According to r2SCAN, SrAlSiH in P3m1 has an average volume per atom of 19.1 Å³ per atom.
At the PBE level, PdFeGaAl in P4mm shows an average volume per atom of 13.3 Å³ per atom.
At the PBEsol level, ordered Ga₀.₅Al₀.₅N in R-3m ((0001) biaxial strain, ε∥ = +2%, ε⊥ = 0) (remark: without LO-TO splitting) shows a highest phonon wavenumber at q = 0 (without LO–TO splitting) of 649 cm^-1.
At the PET-OMAD-S (machine-learned potential) level, LaIrP in I41md (-1.5% biaxial strain in the (110) plane) shows an elastic strain energy of 3.952 meV atom⁻¹ and a mean in-plane normal stress in the tension-positive convention of -2.083 GPa.
At the PBE level, NdNiIn₄ in Cmcm shows an average volume per atom of 22.9 Å³ per atom.
At the Stillinger-Weber (force field) level, wurtzite CdS ((0001) plane strained biaxially by +1.5%) shows an elastic strain energy of 4.714 meV atom⁻¹ and a mean in-plane normal stress in the tension-positive convention of 1.984 GPa.
According to r2SCAN, Ge2Au2Te5 in P-3m1 (remark: doubtful) has a density of states within about 0.2 eV of the Fermi energy of 0.384 states/eV per atom.
At the PBE+U level, Rb₃GdF₆ in Fm-3m shows an average volume per atom of 23.5 Å³ per atom.
At the PET-OMat-S (machine-learned potential) level, Mg₆STe₅ in Cm shows a K0 of 36 GPa.
At the r2SCAN+rVV10 level, Ta₂Nb₂VMoN₆ in P-6 shows a calculated energy gap of 0.00 eV.
At the PBEsol level, wurtzite AlN (-2.4% axial strain in the [11-20] direction) shows an average volume per atom of 10.3 Å³ per atom. In the lab, unstrained AlN (P63mc) shows a volume of 10.43 Å³/atom (diffraction).
At the RPBE level, ZrMn₂ Laves phase shows a total magnetic moment per atom of 0.52 μ_B/atom.
According to PBEsol, Ti₃SeS₂ in P-6m2 (-0.5% axial strain in the [0001] direction) (remark: doubtful) has a density of states within about 0.2 eV of the Fermi energy of 0.231 states/eV per atom.
At the GFN1-xTB (tight binding) level, TaW3S7Se in P3m1 (+1.5% biaxial strain in the (0001) plane) shows a density of states within about 0.4 eV of the Fermi energy of 0.243 states/eV per atom, an elastic strain energy of 5.204 meV atom⁻¹ and a mean in-plane normal stress in the tension-positive convention of 3.139 GPa.
According to MACE-MPA-0 (machine-learned potential), Ca₃Au₈ in Im-3m (P = 1.5 GPa) has an average volume per atom of 22.5 Å³ per atom.
At the WC level, HfC in P6₃mc ((0001) biaxial strain, ε∥ = -1.5%, ε⊥ = 0) shows a calculated energy gap of 0.65 eV.